We ran PBEsol on ordered In0.5Ga0.5N (P-4m2, tetragonal) (-2% uniaxial strain along [100]) and found that its E(ε) − E(0) is 3.610 meV atom⁻¹ and its σ (uniaxial, tension positive) is -4.247 GPa.
When copper (Cu) is calculated with GFN1-xTB (tight binding), the volume is 14.0 A^3/atom. As measured, it has a volume of 11.58 Å³/atom (diffraction).
We ran PBE on Pt4Pd (R-3m, rhombohedral) (-0.8% biaxial strain in the (0001) plane) and found that its electronic density of states near the Fermi level (within about 0.2 eV) is 1.849 states/eV per atom, its E(ε) − E(0) is 1.946 meV atom⁻¹ and its mean in-plane stress (negative in compression) is -2.661 GPa.
We ran PBEsol on Sr2RuPbO6 (P4/mmm) and found that its volume is 13.8 A^3/atom.